First-principles data

formula & symmetry & system & functional & remark & result & experiment \\
\hline
monoclinic TaCl₃ & C2/m & - & LDA & - & volume 21 Å³/atom & TaCl3 (Fd-3m): volume 41.17 Å³/atom (diffraction) \\
LiV3O8 & P21/m & - & r2SCAN0 & without LO-TO splitting & highest zone-center phonon 1139 cm-1 & - \\
orthorhombic Ba₃P₃O₁₀Cl & Pca2₁ & on the r2SCAN structure & G0W0@PBE & - & computed band gap 8.2 eV & - \\
orthorhombic Si₂ON₂ & Cmc2₁ & - & AM05 & - & elastic constant C33 309 GPa; elastic constant C44 132 GPa; elastic constant C66 73.7 GPa & - \\